Mg2Cd2HgTe5 [R3m] / HSE06 / a: 4.619 Å / length of lattice vector c: 56.34 Å / mass per unit volume: 5.321 g/cm^3 / average nearest-neighbor distance ⟨dNN⟩: 2.817 Å / shortest Hg nearest-neighbour distance: 2.835 Å / first-shell Hg bond distance (max.): 2.837 Å
silicon dioxide (SiO2) [Cc] / r2SCAN / a: 5.051 Å / lattice constant b: 8.608 Å / length of lattice vector c: 8.280 Å / mass per unit volume: 2.218 g/cm^3 / average nearest-neighbor distance ⟨dNN⟩: 1.608 Å / cell angle beta (conventional cell): 91.97 degrees; vs expt.: a = 18.49, b = 4.991 Å (single crystal, single-crystal X-ray diffraction, on the paper's own axes), density 2.3 g/cm³ (tridymite)
Ti2GeSi3 [Pmm2] / r2SCAN / a: 2.981 Å / lattice constant b: 3.437 Å / length of lattice vector c: 8.468 Å / mass per unit volume: 4.836 g/cm^3 / average nearest-neighbor distance ⟨dNN⟩: 2.657 Å
half-Heusler TaFeSb, +2.4% (111) biaxial strain / r2SCAN / a: 5.973 Å / mass per unit volume: 11.19 g/cm^3 / average nearest-neighbor distance ⟨dNN⟩: 2.514 Å / shortest Fe nearest-neighbour distance: 2.498 Å / first-shell Fe bond distance (max.): 2.615 Å / εzz (z normal to the (111) plane): -2.001 %; vs expt.: unstrained TaFeSb (cubic half-Heusler, F-43m): a = 5.938 Å (ceramic, powder XRD)
Nb2AuC [R3m] / r2SCAN / a: 3.152 Å / length of lattice vector c: 20.87 Å / mass per unit volume: 10.96 g/cm^3 / average nearest-neighbor distance ⟨dNN⟩: 2.357 Å
NbPt2 [Immm] / r2SCAN / a: 2.808 Å / lattice constant b: 3.970 Å / length of lattice vector c: 8.523 Å / mass per unit volume: 16.88 g/cm^3 / average nearest-neighbor distance ⟨dNN⟩: 2.803 Å; vs expt.: a = 2.801, b = 3.951, c = 8.459 Å (diffraction, on the paper's own axes)
La3Si2N3O4 [I-4m2] / r2SCAN / a: 3.661 Å / length of lattice vector c: 21.29 Å / mass per unit volume: 6.737 g/cm^3 / average nearest-neighbor distance ⟨dNN⟩: 2.098 Å
scandium(III) telluride (Sc2Te3) [P2_1/m] / r2SCAN / a: 7.263 Å / lattice constant b: 4.144 Å / length of lattice vector c: 10.46 Å / mass per unit volume: 5.118 g/cm^3 / average nearest-neighbor distance ⟨dNN⟩: 2.882 Å / cell angle beta (conventional cell): 103.0 degrees; vs expt.: Sc2Te3 (hexagonal): density 5.29 g/cm³ (298 K)
Sc3Co2Pd [P4/mmm] / r2SCAN / a: 3.196 Å / length of lattice vector c: 9.593 Å / mass per unit volume: 6.086 g/cm^3 / average nearest-neighbor distance ⟨dNN⟩: 2.737 Å / avg. distance from Pd to its 14 NNs: 2.993 Å
Zn5S3SeTe [R3m], +1.5% (10-10) biaxial strain / r2SCAN / a: 3.936 Å / length of lattice vector c: 49.20 Å / mass per unit volume: 4.691 g/cm^3 / average nearest-neighbor distance ⟨dNN⟩: 2.394 Å / shortest Se nearest-neighbour distance: 2.445 Å / first-shell Se bond distance (max.): 2.479 Å
Zr3Co2In3 [P-62m] / r2SCAN / a: 7.258 Å / length of lattice vector c: 3.297 Å / mass per unit volume: 8.127 g/cm^3 / average nearest-neighbor distance ⟨dNN⟩: 2.766 Å
CdGaSbSe [R3m], -2% (0001) biaxial strain / HSE06 / a: 4.248 Å / length of lattice vector c: 21.60 Å / mass per unit volume: 5.649 g/cm^3 / average nearest-neighbor distance ⟨dNN⟩: 2.551 Å / shortest Sb nearest-neighbour distance: 2.611 Å / first-shell Sb bond distance (max.): 2.789 Å
Mg2HgZn5Se8 [P3m1], +3% uniaxial deformation along [11-20] / HSE06 / a: 4.103 Å / length of lattice vector c: 26.86 Å / mass per unit volume: 5.019 g/cm^3 / average nearest-neighbor distance ⟨dNN⟩: 2.500 Å / shortest Hg nearest-neighbour distance: 2.630 Å / first-shell Hg bond distance (max.): 2.642 Å
Li6YLuAs4 [C2/m] / r2SCAN / a: 15.29 Å / lattice constant b: 4.202 Å / length of lattice vector c: 7.273 Å / mass per unit volume: 4.888 g/cm^3 / average nearest-neighbor distance ⟨dNN⟩: 2.601 Å / cell angle beta (conventional cell): 118.4 degrees
wurtzite MgTe [P63mc] / r2SCAN / a: 4.577 Å / length of lattice vector c: 7.456 Å / mass per unit volume: 3.730 g/cm^3 / average nearest-neighbor distance ⟨dNN⟩: 2.799 Å / shortest Te nearest-neighbour distance: 2.799 Å / first-shell Te bond distance (max.): 2.805 Å; vs expt.: a = 4.53, c = 7.406 Å (wurtzite, 300 K), density 3.86 g/cm³ (hexagonal)
Na2SnZrSe4 [P2/m] / r2SCAN / a: 7.189 Å / lattice constant b: 4.031 Å / length of lattice vector c: 7.244 Å / mass per unit volume: 4.762 g/cm^3 / average nearest-neighbor distance ⟨dNN⟩: 2.818 Å / cell angle beta (conventional cell): 108.3 degrees
Mg2Sc2Ni [I4/mmm] / r2SCAN / a: 3.206 Å / length of lattice vector c: 19.52 Å / mass per unit volume: 3.263 g/cm^3 / average nearest-neighbor distance ⟨dNN⟩: 2.873 Å / shortest Ni nearest-neighbour distance: 2.721 Å / first-shell Ni bond distance (max.): 2.721 Å
tungsten dioxydichloride (WO2Cl2) [Pmc2_1] / r2SCAN+rVV10 / a: 7.979 Å / lattice constant b: 3.865 Å / length of lattice vector c: 7.625 Å / mass per unit volume: 4.050 g/cm^3 / average nearest-neighbor distance ⟨dNN⟩: 1.973 Å; vs expt.: WO2Cl2 (orthorhombic): density 4.67 g/cm³ (298 K)
ZrRu2Sn [Fm-3m] / r2SCAN / a: 6.439 Å / mass per unit volume: 10.25 g/cm^3 / average nearest-neighbor distance ⟨dNN⟩: 2.788 Å
LiN3 [C2/m] / r2SCAN / a: 5.666 Å / lattice constant b: 3.223 Å / length of lattice vector c: 5.275 Å / mass per unit volume: 1.900 g/cm^3 / average nearest-neighbor distance ⟨dNN⟩: 1.429 Å / cell angle beta (conventional cell): 117.3 degrees; vs expt.: a = 5.627, b = 3.319, c = 4.979 Å (on the paper's own axes), density 1.83 g/cm³ (monoclinic)
Sc2TiRu3Si3 [Amm2] / r2SCAN / a: 3.381 Å / lattice constant b: 11.68 Å / length of lattice vector c: 6.794 Å / mass per unit volume: 6.501 g/cm^3 / average nearest-neighbor distance ⟨dNN⟩: 2.514 Å
Cd5OS4 [I-4m2] / HSE06 / a: 4.081 Å / length of lattice vector c: 27.93 Å / mass per unit volume: 5.043 g/cm^3 / average nearest-neighbor distance ⟨dNN⟩: 2.451 Å
TaWMo [Amm2] / r2SCAN / a: 3.200 Å / lattice constant b: 4.524 Å / length of lattice vector c: 13.59 Å / mass per unit volume: 15.56 g/cm^3 / average nearest-neighbor distance ⟨dNN⟩: 2.755 Å
WMo2O8 [P-3m1], -1.5% (0001) biaxial strain / r2SCAN+rVV10 / a: 5.552 Å / length of lattice vector c: 6.199 Å / mass per unit volume: 5.054 g/cm^3 / average nearest-neighbor distance ⟨dNN⟩: 1.785 Å / shortest O nearest-neighbour distance: 1.717 Å / first-shell O bond distance (max.): 1.918 Å
YClBr2 [C2/m], +0.75% (001) biaxial strain / HSE06+D3 / a: 7.210 Å / lattice constant b: 12.14 Å / length of lattice vector c: 6.930 Å / mass per unit volume: 3.301 g/cm^3 / average nearest-neighbor distance ⟨dNN⟩: 2.721 Å / shortest Y nearest-neighbour distance: 2.643 Å
CN [Pnnm], -3% (010) biaxial strain / HSE06 / a: 3.795 Å / lattice constant b: 5.356 Å / length of lattice vector c: 2.286 Å / mass per unit volume: 3.720 g/cm^3 / average nearest-neighbor distance ⟨dNN⟩: 1.394 Å / shortest C nearest-neighbour distance: 1.394 Å; vs expt.: CN (Pnnm): a = 3.935 Å (single crystal, synchrotron single-crystal XRD, on the paper's own axes)
MgSc2GeO6 [P-3m1], -0.8% biaxial strain in the (0001) plane / r2SCAN / a: 3.184 Å / length of lattice vector c: 13.55 Å / mass per unit volume: 3.946 g/cm^3 / average nearest-neighbor distance ⟨dNN⟩: 1.965 Å / shortest O nearest-neighbour distance: 1.887 Å / first-shell O bond distance (max.): 2.022 Å
Sn2TeSe6 [C2/m] / r2SCAN+rVV10 / a: 16.66 Å / lattice constant b: 3.867 Å / length of lattice vector c: 7.734 Å / mass per unit volume: 5.741 g/cm^3 / average nearest-neighbor distance ⟨dNN⟩: 2.724 Å / cell angle beta (conventional cell): 103.1 degrees
Cu2PSe4 [I-42m] / r2SCAN / a: 5.669 Å / length of lattice vector c: 9.805 Å / mass per unit volume: 4.995 g/cm^3 / average nearest-neighbor distance ⟨dNN⟩: 2.281 Å
AcRhH6 [R-3m], -1% (0001) biaxial strain / HSE06 / a: 4.740 Å / length of lattice vector c: 12.17 Å / mass per unit volume: 7.067 g/cm^3 / average nearest-neighbor distance ⟨dNN⟩: 1.762 Å / shortest Rh nearest-neighbour distance: 1.639 Å / first-shell Rh bond distance (max.): 1.639 Å
BaMn2Sb2 [Fmmm] / PBEsol / a: 6.300 Å / length of lattice vector c: 12.63 Å / mass per unit volume: 6.501 g/cm^3 / average nearest-neighbor distance ⟨dNN⟩: 2.845 Å / avg. distance from Mn to its 4 NNs: 2.661 Å
HfZrSe3Te [P3m1], -1.5% uniaxial deformation along [1-100] / r2SCAN+D3(BJ) / a: 3.772 Å / length of lattice vector c: 12.77 Å / mass per unit volume: 6.633 g/cm^3 / average nearest-neighbor distance ⟨dNN⟩: 2.701 Å / shortest Se nearest-neighbour distance: 2.658 Å / first-shell Se bond distance (max.): 2.681 Å